Calculated properties

- triclinic ordered Sn0.5Si0.25Ge0.25Se2 (P-1, #2), P = 4 GPa: DFT (PBEsol) unit-cell parameter a 6.129 angstrom, b 6.196 angstrom, c-axis lattice parameter 7.095 angstrom, crystal density 5.988 g/cm3, mean distance to the closest neighbouring atom 2.511 angstrom, min. Se–1NN distance 2.364 angstrom
- Sr2BiNbO6 (I4/m): revTPSS cell volume per atom 15.0 Å³ per atom
- hexagonal Cu2Mg (P6/mmm, #191): SevenNet-l3i5 (machine-learned potential) cell volume per atom 14.4 Å³ per atom; vs lab value: Cu2Mg (Fd-3m): volume 14.42 Å³/atom (diffraction)
- trigonal MoNb2TiN4 (P3m1, #156), -1% biaxial strain parallel to (11-20): r2SCAN meta-GGA DOS within ~0.2 eV of E_F 0.383 states/eV per atom, E_strain 4.679 meV per atom, direction-averaged in-plane stress σ_ip (positive for tension) -6.975 GPa
- monoclinic AlZnEuP2 (P2_1/m, #11), ε_[010] = +2.25%, uniaxial: SevenNet-0 (machine-learned potential) cell volume per atom 20.4 Å³ per atom
- tetragonal ZrVCN (P4/mmm, #123): DFT (PBE) (remark: doubtful) DOS within ~0.2 eV of E_F 0.650 states/eV per atom, average Fermi velocity 4.204 10⁵ m/s
- tetragonal ordered Rb0.5K0.5Cl (P4/mmm, #123), ε_[100] = +1.5%, uniaxial: r2SCAN meta-GGA E_strain 0.418 meV per atom, uniaxial stress (tension positive) 0.264 GPa
- trigonal Nb2TaHfN4 (P3m1, #156): DFT (PBEsol) cell volume per atom 10.7 Å³ per atom
- tetragonal ordered Mg0.5Zn0.5O (P4/mmm, #123), ε_[110] = +1.5%, uniaxial: DFT (PBEsol) average strain perpendicular to the loading direction -0.443 %
- orthorhombic MoW2Si6 (C222, #21), +1.6% biaxial strain parallel to (100): r²SCANh calculated energy gap 0.45 eV
- monoclinic Sb4N3F3 (C2/m, #12): PBE+rVV10L calculated E_g^dir 0.297 eV
- trigonal Hg3SeTe2 (P3m1, #156), at the lattice parameters of Cd3SeTe2: DFT (PBE) (remark: doubtful: the k-mesh, or the interpolation on it, may be too coarse) aggregate shear-wave velocity V_S 1.259 km/s, Θ_D (elastic) 130.3 K
- Mg4GeSiO8 (P3m1), +1.6% uniaxial strain along [0001], other dimensions held: DFT (PBEsol) CBM effective mass 0.40 m_e
- trigonal AuPd2AgSb2 (P3m1, #156): DFT-LDA DOS within ~0.2 eV of E_F 0.406 states/eV per atom
- cubic barium fluoride (Fm-3m, #225): PBE+D3 cell volume per atom 20.2 Å³ per atom; vs lab value: volume 19.86 Å³/atom (diffraction)
- Ta3Nb2C5 (C2/m), +2% uniaxial strain along [010]: DFT-LDA DOS within ~0.2 eV of E_F 0.327 states/eV per atom, E_strain 6.963 meV per atom, uniaxial stress (tension positive) 9.991 GPa
- tetragonal AlGa2As3 (I-4m2, #119): SevenNet-l3i5 (machine-learned potential) cell volume per atom 23.8 Å³ per atom
- zinc blende ZnTe: PBE+D3(BJ) harmonic average of the effective mass of holes over crystal directions 0.185 m_e; vs lab value: hole mass 0.65 m_e (zincblende, 300 K)
- B1 silicon carbide: rev-vdW-DF2 calculated energy gap 0.00 eV; vs lab value: SiC (hexagonal, P63mc): band gap 3.26 eV
- tetragonal PbTiBa2O6 (P4/mmm, #123): DFT (PBEsol) crystal density 7.317 g/cm3, mean distance to the closest neighbouring atom 2.180 angstrom, unit-cell parameter a 4.149 angstrom, c-axis lattice parameter 8.249 angstrom, average Ba-site bond length (12 nearest neighbors) 2.929 angstrom
- monoclinic AgMo3 (P2/m, #10), ε_[100] = +3%, uniaxial: RPBE calculated energy gap 0.00 eV
- Zr2Ti2Si3Ge (Pm), -1.2% biaxial strain in the (100) plane: PW91 DOS within ~0.2 eV of E_F 0.357 states/eV per atom
- monoclinic MgH2SO5 (C2/c, #15): HSE03 calculated E_g^dir 7.359 eV
- trigonal ordered Sc0.5Al1.5BN3 (P3m1, #156), P = 16 GPa: DFT (PBE) harmonic average of the effective mass of holes over crystal directions 0.925 m_e
- monoclinic HfSnSiO6 (P2, #3), ε_[010] = +3%, uniaxial: DFT-LDA unit-cell parameter a 5.477 angstrom, b 6.469 angstrom, c-axis lattice parameter 5.607 angstrom, crystal density 3.957 g/cm3, mean distance to the closest neighbouring atom 1.752 angstrom, min. O–1NN distance 1.619 angstrom
- cubic Os2Sc2O7 (Fd-3m, #227): r2SCAN meta-GGA magnetization M 0.36 μ_B/atom
- rock salt NaCl: PBE0 calculated energy gap 7.21 eV; vs lab value: band gap 8.8 eV (single crystal, approximate, from Wannier-Mott exciton series limit)
- Al2NP (R3m): revTPSS (remark: doubtful: it includes the strain energy of another functional's geometry) heat of formation -0.66 eV/atom
- hexagonal mercuric sulfide (HgS) (P6_3mc, #186), +2.25% (0001) biaxial strain, out-of-plane dimension fixed: WC lowest optical phonon frequency at Γ (imaginary shown as negative) 23.67 cm^-1
- orthorhombic RuSr2O2S2 (Imm2, #44): SevenNet-l3i5 (machine-learned potential) cell volume per atom 18.5 Å³ per atom
- RuAl4 (C2/m), at 10 GPa: r2SCAN meta-GGA DOS within ~0.2 eV of E_F 0.267 states/eV per atom
- GeAsSe, isolated sheet: DFT (PBEsol) electron affinity 3.78 eV